Computed values

When BaCaCrF7 (P2/c, no. 13) is calculated with r2SCAN+U, the magnetic moment per atom is 0.30 μB/atom. We ran r²SCAN on Sr2TcO4 (I4/mmm) and found that its magnetic moment per atom is 0.00 μB/atom. When GdF3 (Pnma) is calculated with r²SCAN, the magnetic moment per atom is 1.75 μB/atom. In the lab, it shows a saturation moment per atom of 1.75 μB (powder, 2 K, VSM magnetometry). We ran r²SCAN on Li4NpO5 (I4/m, no. 87) and found that its magnetic moment per atom is 0.00 μB/atom. When Ca7CuPt2O12 (C2) is calculated with r²SCAN, the magnetic moment per atom is 0.05 μB/atom. When CaIrO3 (Cmcm) is calculated with r²SCAN, the magnetic moment per atom is 0.00 μB/atom. As measured, it has a saturation moment per atom of 0.008 μB (polycrystal, 5 K, SQUID magnetometry). When NiSeO4 (Cmcm) is calculated with r2SCAN+U, the magnetic moment per atom is 0.00 μB/atom. We ran r2SCAN+U on Ba2TaVO6 (I4/mmm, no. 139) and found that its magnetic moment per atom is 0.00 μB/atom. We ran r2SCAN+U on Ca2CrTaO6 (C2/m) and found that its magnetic moment per atom is 0.00 μB/atom. We ran r²SCAN on ScFe6Sn4Ge2 (P6/mmm) and found that its magnetic moment per atom is 0.00 μB/atom. We ran r²SCAN on Mn2AlCr3S8 (R-3m) and found that its magnetic moment per atom is 0.00 μB/atom. We ran r2SCAN+rVV10 on AuSb2F12 (P-1) and found that its magnetic moment per atom is 0.00 μB/atom. When Gd2Cl3 (C2/m) is calculated with r2SCAN+rVV10, the magnetic moment per atom is 0.00 μB/atom. We ran r²SCAN on black dioptase (CuSiO3) (R-3) and found that its magnetic moment per atom is 0.00 μB/atom. We ran r2SCAN+U on AlV2O4 (I41/amd, no. 141) and found that its magnetic moment per atom is 0.00 μB/atom. When Ba2CoO4 (P21/c, no. 14) is calculated with r2SCAN+U, the magnetic moment per atom is 0.00 μB/atom.